First-principles data

DFT-HSE06 run on PbBr2 in R-3m finished: calculated smallest direct gap = 3.355 eV; vs experimental value: PbBr2 (Pnma): optical gap 3.97 eV (8 K, polarized reflectance)
DFT-PBE run on LuNbO4 (lutetium niobate) in P2_1 finished: calculated smallest direct gap = 2.967 eV
PBE+D3(BJ) run on Bi2InSbTe6 in Pm, free-standing 2D crystal, 2 ML finished: calculated smallest direct gap = 0.524 eV
DFT (LDA) run on Y2O3 (yttria) in R-3c, (0001)-oriented surface, 7.5-Å-thick slab finished: calculated smallest direct gap = 3.164 eV; vs experimental value: bulk Y2O3 (Ia-3): optical gap 5.61 eV (polycrystal, Tauc analysis of the UV absorption edge)
HSE06@PBE run on Sn2SeTe in P2_1/m, free-standing 2D crystal, 2 ML finished: calculated smallest direct gap = 1.240 eV
DFT-r2SCAN run on MgCdS2(11-20) surface in R-3m, 3.8-Å-thick slab finished: calculated smallest direct gap = 1.950 eV
HSEsol run on Ga2PSb, (11-20) slab, ~8 Å thick, outermost Sb replaced by Bi finished: calculated smallest direct gap = 1.672 eV
r2SCAN+rVV10 run on GeBiSbSe4 in R3m, sheet, 1 layer finished: calculated smallest direct gap = 0.554 eV
DFT-HSE06 run on SnGeO4 in P2/c finished: calculated smallest direct gap = 2.954 eV
HSE06@PBE run on CaCl2, (001) film, about 10 Å thick, with Sr for the outermost Ca finished: calculated smallest direct gap = 5.973 eV
HSE06@PBE run on In2AlAs3(1 0 0) surface in I-4m2, 4.2-Å-thick slab finished: calculated smallest direct gap = 2.262 eV
HSE06@PBE run on MoSSe in P6_3mc finished: calculated smallest direct gap = 2.206 eV
DFT-HSE06 run on Mg5S3Se2(11-20) surface in R3m, 4.1-Å-thick slab finished: calculated smallest direct gap = 3.923 eV
DFT (LDA) run on Sr2ZrTiO6 in I4/m, (100) surface, 11.4 Å film finished: calculated smallest direct gap = 2.847 eV
HSE06@PBE run on Sn2SSe3 in Pm, free-standing 2D crystal, 1L finished: calculated smallest direct gap = 1.532 eV
revPBE+D3(BJ) run on InGaAlAs3 in P3m1 (remark: doubtful: the gap is so narrow that the bands may be crossed or inverted) finished: calculated smallest direct gap = 0.046 eV
HSEsol run on Ga4TeSe3 in P2/m, free-standing 2D crystal, 2 ML finished: calculated smallest direct gap = 1.987 eV
HSE03 run on Bi3SbTe6 in Cm, free-standing 2D crystal, 1L finished: calculated smallest direct gap = 1.421 eV
HSE06@PBE run on 4H-SnS2 in P63mc, sheet, 5 layers finished: calculated smallest direct gap = 2.280 eV; vs experimental value: bulk SnS2 (CdI2 type, P-3m1): smallest direct gap 2.88 eV (single crystal, forbidden direct transitions, optical absorption)
DFT-HSE06 run on AlAs (aluminum arsenide), (1 1 0)-oriented surface, 10.0-Å-thick slab finished: calculated smallest direct gap = 1.949 eV; vs experimental value: bulk AlAs (F-43m): smallest direct gap 2.9 eV (300 K)
DFT (LDA) run on WSSe in P-3m1, free-standing 2D crystal, 2 ML finished: calculated smallest direct gap = 1.851 eV; vs experimental value: WSSe (alloy, P63/mmc): optical gap 1.77 eV (1 layer, micro-photoluminescence peak)
HSE06@PBE run on alpha-platinum(IV) oxide in P-3m1, free-standing 2D crystal, 2 ML finished: calculated smallest direct gap = 3.550 eV
PBE+D3(BJ) run on CO2 (carbon dioxide) in P3_121, (0001)-oriented surface, 4.6-Å-thick slab finished: calculated smallest direct gap = 5.658 eV
DFT-HSE06 run on wurtzite HgTe in P63mc, (11-20) surface, 11.5 Å film finished: calculated smallest direct gap = 1.217 eV; vs experimental value: bulk HgTe (F-43m): band gap 0.0 eV (300 K)